DFT results

Q: What does GLLB-SC give for a sheet of Sc2SeTe2?
A: The hole mass (harmonic mean over directions) is 0.232 m_e.

Task: estimate the GGA-PBEsol result for HgInO in No. 47 (under 15 GPa pressure).
Answer: density 11.20 g/cm³, mean distance to the nearest neighbour 2.282 Å and mean distance from the Hg site to its 2 nearest neighbours 2.333 Å

Q: What does PBE+D3(BJ) give for GaInS<sub>2</sub> in No. 164?
A: The elastic constant C13 is 11.26 GPa, the elastic constant C33 is 38.39 GPa and the elastic constant C44 is 9.77 GPa.

Q: What does r²SCAN give for AsTb in No. 225?
A: The net magnetic moment is 3.00 μB/atom.

Q: What does GGA-PBEsol give for alpha-MoSi<sub>2</sub> in No. 139?
A: The volume is 13.3 Å³/atom.
When it is measured, the volume is 13.42 Å³/atom (diffraction).

Task: estimate the GGA-PBEsol result for a two-dimensional (2D) nanosheet of BSb.
Answer: electron affinity 4.25 eV

Task: estimate the GGA-PBEsol result for Dy<sub>2</sub>IrNi in No. 225 (uniaxial strain ε = +1% along [001]) (remark: doubtful: the cells may be in different spin or electronic states, so their differences needn't come from the stated change).
Answer: density of states within about 0.2 eV of the Fermi level 3.198 states/eV per atom, mean Fermi velocity 1.058 10⁵ m/s, spin polarisation near the Fermi level -85.53 %, energy relative to the unstrained cell -29.82 meV/atom and uniaxial stress, positive in tension 0.188 GPa

Q: What does r2SCAN+D3(BJ) give for SnGeSe4 in P-3m1 (+1% biaxial strain in the (0001) plane)?
A: The computed smallest direct gap is 0.724 eV.

Task: estimate the GGA-PBEsol result for HfZrO4 in Cmmm (+2% uniaxial strain along [100]).
Answer: longest distance from Hf to its first shell of neighbours 2.111 Å and mean transverse strain -0.262 %

Task: estimate the GGA-PBEsol result for CNb<sub>2</sub> in No. 164 ((0001) in-plane biaxial strain of +0.5%).
Answer: lowest optical phonon at the zone centre (negative if imaginary) 154.1 cm⁻¹

Q: What does GGA-PBE give for AuGaLi<sub>2</sub> in No. 216?
A: The volume is 15.2 Å³/atom.
Experimentally, AuGaLi2 (F-43m) has a volume of 14.81 Å³/atom (diffraction).

Task: estimate the Stillinger-Weber (force field) result for CdSe<sub>2</sub>Te<sub>2</sub>Zn<sub>3</sub> in No. 6.
Answer: volume 26.8 Å³/atom